With r2SCAN+U, we obtain for the (11-20) facet of Fe2F9 (R32) (remark: may be polar) a specific surface energy of 0.26 J m⁻².
With r2SCAN, from the Fermi surface, we obtain for CdI2-type TiTe2 a ⟨ω_p⟩ (r2SCAN) of 2.98 eV.
With r2SCAN meta-GGA, we obtain for CsTe2O6 (R-3m) an ε_s of 21.5.
Calculations on CoNi7Si8 (P-1) with r2SCAN meta-GGA yield an E_f of -0.47 eV per atom.
With Eliashberg theory (on r2SCAN's linear response, with PBEsol's spin-orbit correction), we obtain for ZrNbTe (P4/nmm) (spin-orbit: if heavy) an isotropic Migdal–Eliashberg critical temperature of 6.9 K, an anisotropic Migdal–Eliashberg critical temperature T_c (r²SCAN, SOC-corrected where applicable) of 8.5 K, an electron-phonon coupling constant λ of 0.91, an Allen-Dynes logarithmic average frequency ω_ln (r2SCAN, any SOC correction included) of 12.4 meV, a Sommerfeld constant from r2SCAN with any spin-orbit coupling correction included of 10.96 mJ/(mol K²) and a clean-limit London penetration depth (r2SCAN, with any spin-orbit correction) of 101 nm.
With r2SCAN+rVV10, we obtain for the (11-20) facet of InAl3As4 (R3m) an IP of 5.47 eV.
With r2SCAN+rVV10, we obtain for the (10-11) facet of ScIn5O8 (R-3m) a specific surface energy of 0.98 J m⁻².
With Boltzmann equation in PET-MAD, on a structure that the potential relaxed and DFT didn't, we obtain for Zn3As2 (I41/acd) (temperature: 300) a mode-averaged relative phonon linewidth ⟨Γ/ω⟩ (MLFF + BTE, 300 K) of 19.01 %.
Calculations on Zn3BeAl8O16 (P-4m2) with r2SCAN meta-GGA yield a net spin moment of 0.00 μ_B/atom.
With the RPA on the rivals' mixture (on r2SCAN's orbitals), we obtain for CaSiTeO6 (P312) an E_RPA(compound) − E_RPA(competing phases) of -4 meV/atom.
Calculations on Be2GeO4 (I-42d) with r2SCAN meta-GGA yield a bulk modulus B_0 of 186 GPa.
Calculations on K4Cd4W3MoTe8Cl12 (R3) with r2SCAN+rVV10 yield a net spin moment of 0.00 μ_B/atom.
Calculations on MgAlAsSe (R3m) with r2SCAN+rVV10 yield a bulk modulus B_0 of 63 GPa.
With r2SCAN meta-GGA, we obtain for La4Zn2O (I4/mmm) an E_f of -1.04 eV per atom.
With r2SCAN meta-GGA, we obtain for NiAs-type AlP a theoretical density of 3.01 g/cc, an E_hull (compound itself excluded from the hull) of 309 meV/atom, a cohesive energy (E_coh) of 3.92 eV per atom and an electronic DOS g(E_F) of 0.10 per eV per atom. In the lab, AlP (F-43m) shows a cohesive energy of 4.31 eV per atom (with the zero-point energy taken out). In the lab, AlP (cubic, F-43m) shows a density of 2.4 g/cm³ (300 K).
Calculations on the (103) surface of OF2 (Imm2) with r2SCAN+rVV10 yield a specific surface energy of 0.10 J m⁻².
With r2SCAN+rVV10, we obtain for MgZnBe2S4 (I-4) a net spin moment of 0.00 μ_B/atom.
Calculations on Ba2SnWO6 (R3) with r2SCAN meta-GGA yield an E_f of -2.51 eV per atom.
With Boltzmann equation in PET-MAD, on a structure that the potential relaxed and DFT didn't, we obtain for PbCdSiTe4 (Fdd2) (temperature: 300) an isotropic average of the lattice thermal conductivity κ_l at 300 K from MLP-based BTE calculations of 0.28 W/(m K), a lattice thermal conductivity (LTC) along the highest-LTC direction, MLFF-based BTE, 300 K of 0.33 W/(m K), a min. principal κ_L (300 K, BTE, MLIP) of 0.25 W/(m K), a max/min LTC anisotropy at 300 K (MLIP-BTE) of 1.35, an average isotopically pure lattice thermal conductivity at 300 K (BTE, machine-learning potential) of 0.29 W/(m K) and a mode-averaged relative phonon linewidth ⟨Γ/ω⟩ (MLFF + BTE, 300 K) of 5.14 %.
With r2SCAN+U+rVV10, we obtain for AlMoF6 (R-3) a shear modulus G of 39 GPa and an elastic modulus (E) of 89 GPa.
With r2SCAN+D4, we obtain for YCAt (C2/m) an atomic volume of 26.1 Å³ per atom.
Calculations on In6SnS8 (Fm-3m) with r2SCAN+rVV10, for the best-conducting or the mean polarisation yield an energy ħω_pl of the lowest plasma resonance (highest-conductivity or mean polarisation) of 2.00 eV.
With HSE06 hybrid DFT, we obtain for B6P (R-3m) (temperature: 300, grain: 2) a lattice part of the thermal conductivity parallel to c at 300 K (Boltzmann transport theory, HSE06 hybrid DFT) of 205.98 W/(m K). As measured, it has a thermal conductivity of 38 W/(m K) (boron carbide type, polycrystal, 300 K).
Calculations on CuTaSe2 (P63mc) with r2SCANh yield a calculated minimum direct band gap of 1.59 eV, a theoretical density of 8.99 g/cc and an E_hull (compound itself excluded from the hull) of 81 meV/atom.
Calculations on NaCaBr3Cl2 (Pnma) with r2SCAN meta-GGA yield an atomic volume of 31.4 Å³ per atom.
With isotropic Eliashberg theory in r2SCAN, we obtain for ZrMoGeC (P-6m2) a superconducting critical temperature T_c (isotropic Migdal–Eliashberg, r2SCAN) of 2.5 K.
Calculations on RaZnCl2F2 (Cmc2_1) with r2SCAN meta-GGA yield a bulk modulus B_0 of 44 GPa.
Calculations on Ta4C3N (Pm-3m) with r2SCAN meta-GGA yield an E_f of -0.77 eV per atom.
With r2SCAN+rVV10, Reuss's bound at 300 K, we obtain for InAl4N5 (P2_1) a Reuss bulk modulus at 300 K from dispersion-corrected r2SCAN of 191.8 GPa.
Calculations on B2 ScCu with r2SCAN meta-GGA yield a net spin moment of 0.00 μ_B/atom.
With r2SCAN meta-GGA, we obtain for the (011) surface of Ge3SiO8 (Immm) a specific surface energy of 1.20 J m⁻².
Calculations on RhIrTeO6 (P4_2nm) with HSE06 hybrid DFT yield an E_f of -0.85 eV per atom.